DFT (PBEsol) run on ordered Sc0.5Ga0.5N (#166) finished: calculated minimum direct band gap = 1.246 eV
DFT (PBEsol) run on ordered Cd0.5Zn0.5Se (#156) finished: calculated minimum direct band gap = 0.656 eV [measured: Cd0.5Zn0.5Se (alloy, F-43m): band gap = 2.1 eV (experimental value quoted from Adachi's 2009 compilation)]
HSE06@PBE run on ordered Na0.5Li0.5MgF3 (#38) finished: calculated minimum direct band gap = 9.434 eV
HSEsol run on ordered ScIn0.5Ga0.5O3 (#8) finished: calculated minimum direct band gap = 4.405 eV
TPSS run on titanium orthosilicate (#65) finished: calculated minimum direct band gap = 1.292 eV
HSE06@PBE run on ordered WS0.75Se1.25 (#156), (0001) in-plane biaxial strain of -3% finished: calculated minimum direct band gap = 2.044 eV
GW (G0W0@PBE) run on tetragonal hafnia, (001) in-plane biaxial strain of +1% finished: calculated minimum direct band gap = 6.069 eV [measured: unstrained HfO2 (monoclinic, P21/c): smallest direct gap = 5.61 eV (powder, 300 K, diffuse reflectance)]
DFT (r2SCAN) run on yttrium zirconate pyrochlore, -2.4% biaxial strain parallel to (001), zero out-of-plane strain finished: calculated minimum direct band gap = 3.218 eV
DFT (PBEsol) run on CdMgSe2 (P3m1) finished: calculated minimum direct band gap = 1.272 eV
PBE0@PBE run on InGaSe2, sheet, +2.25% biaxial strain in its plane finished: calculated minimum direct band gap = 2.545 eV
DFT (PBE) run on TlCsCl2 (#164), with the lattice vectors of CsTlBr2 finished: calculated minimum direct band gap = 3.643 eV
HSE06@PBE run on AlGa6N7 (#12) finished: calculated minimum direct band gap = 2.068 eV
PBE0@PBE run on ordered Mg0.5Cd0.5S (#156), -3% uniaxial strain parallel to [11-20] finished: calculated minimum direct band gap = 3.589 eV
HSE06@PBE run on K2TaNbO6 (R3m) finished: calculated minimum direct band gap = 3.855 eV
DFT (PBE) run on ordered Sc0.25Ga0.25Al0.5N (#111) finished: calculated minimum direct band gap = 3.157 eV
DFT (PBEsol) run on rhombohedral BTO finished: calculated minimum direct band gap = 3.017 eV [measured: BaTiO3 (P4mm): smallest direct gap = 3.05 eV (298 K, optical absorption)]